{"formula": "TaVNb2S10", "sg": "Cm", "xc": "PET-OMAD-S (machine-learned potential)", "average volume per atom [Å3/atom]": 23}
{"formula": "InGa5P6", "sg": "Cm", "xc": "PBE", "average volume per atom [Å3/atom]": 22}
{"formula": "Bi2As4Se6Te3", "case": "sheet", "xc": "LDA", "remark": "doubtful: it includes the strain energy of another functional's geometry", "heat of formation [eV/atom]": 0.0}
{"formula": "manganese aluminum oxide spinel", "xc": "PBE+U", "a-axis lattice constant [angstrom]": 8.300, "measured": "a = 8.258 Å (galaxite, spinel, 298 K, X-ray diffraction)"}
{"formula": "monoclinic ZrHf5N6", "sg": "P2/m", "xc": "r2SCAN+rVV10", "electronic density of states near the Fermi level (within about 0.4 eV) [states/eV per atom]": 0.289}
{"formula": "delta-TaN", "sg": "Fm-3m", "xc": "PBEsol", "remark": "doubtful", "heat of formation [eV/atom]": -1.0, "measured": "TaN (phase not stated): formation enthalpy -252 kJ/mol (298 K)"}
{"formula": "ZnSnPbCl6", "sg": "P312", "xc": "PBEsol", "remark": "doubtful", "reciprocal of the direction-averaged inverse hole effective mass [m₀]": 0.628}
{"formula": "half-Heusler PtTiGe", "xc": "LAK", "average volume per atom [Å3/atom]": 18}
{"formula": "WMoS4", "sg": "C2/m", "case": "at 3 GPa", "xc": "PBE+D3(BJ)", "a-axis lattice constant [angstrom]": 24.10, "lattice parameter b [angstrom]": 3.127, "length of lattice vector c [angstrom]": 5.417, "density [g/cm³]": 6.814, "average distance from each atom to its closest neighbor [angstrom]": 2.393, "distance from tungsten to the closest atom in its first coordination shell [angstrom]": 2.391}
{"formula": "orthorhombic yttrium orthotantalate", "sg": "Imm2", "xc": "HSE06", "calculated energy gap [eV]": 6.0, "measured": "YTaO4 (phase not stated): optical gap 5.2 eV (luminescence excitation spectrum)"}
{"formula": "C15 Pt2La", "sg": "Fd-3m", "xc": "PBE", "K0 [GPa]": 154}
{"formula": "hexagonal ordered InGa0.5Al0.5O3", "sg": "P-6m2", "xc": "SCAN", "electron effective mass [m₀]": 0.25}
{"formula": "monoclinic Nb3Ta2HfC6", "sg": "Cm", "xc": "PET-MAD-S 1.6 (machine-learned potential)", "heat of formation [eV/atom]": -0.8}
{"formula": "rhombohedral LaFeO3", "sg": "R-3c", "xc": "WC", "remark": "doubtful", "spin polarization near EF [%]": -46.86}
{"formula": "orthorhombic silver(I) sulfide", "sg": "Cmcm", "xc": "MACE-MPA-0 (machine-learned potential)", "remark": "doubtful: it relaxed to a cell whose proportions differ from the given one's by over 8%", "average volume per atom [Å3/atom]": 23, "measured": "Ag2S (P21/c): volume 18.95 Å³/atom (diffraction)"}
{"formula": "monoclinic RuCr2NbCN", "sg": "Pm", "case": "-1% biaxial strain in the (001) plane", "xc": "PBE", "average volume per atom [Å3/atom]": 11}
{"formula": "trigonal Mo3ZrN4", "sg": "P-3m1", "case": "at 12 GPa", "xc": "r²SCAN", "average volume per atom [Å3/atom]": 10}
{"formula": "ZnSiSb2", "sg": "R3m", "xc": "PET-OMat-S (machine-learned potential)", "G_VRH [GPa]": 17.49, "Young's modulus E in the Hill approximation [GPa]": 46.42, "C11 [GPa]": 72.32, "C12 [GPa]": 42.60, "C13 [GPa]": 24.68, "C33 [GPa]": 74.79}
{"formula": "monoclinic Ge3Cl8", "sg": "P21/c", "case": "+1.6% uniaxial strain along [010]", "xc": "rev-vdW-DF2", "remark": "doubtful", "electron effective mass [m₀]": 1.43}
{"formula": "hexagonal Hf2N2S", "sg": "P63/mmc", "xc": "r²SCAN", "heat of formation [eV/atom]": -2.0}
{"formula": "cubic CoVSi", "sg": "F-43m", "xc": "PBEsol", "average volume per atom [Å3/atom]": 13, "measured": "CoVSi (Pnma): volume 12.23 Å³/atom (293 K, diffraction)"}
{"formula": "hexagonal-diamond Ge", "sg": "P63/mmc", "case": "+2.4% biaxial strain in the (10-10) plane", "xc": "PET-OMat-S (machine-learned potential)", "elastic strain energy [meV atom⁻¹]": 10.03, "mean in-plane stress (negative in compression) [GPa]": 2.774}
{"formula": "Ca2H2ClBr", "sg": "P4mm", "case": "-3% biaxial strain in the (001) plane", "xc": "PBE+D3(BJ)", "average volume per atom [Å3/atom]": 17}
{"formula": "zinc-blende Si0.5Ge0.5", "case": "+0.8% biaxial strain in the (001) plane", "xc": "GLLB-SC", "calculated direct gap Eg,dir [eV]": 2.070}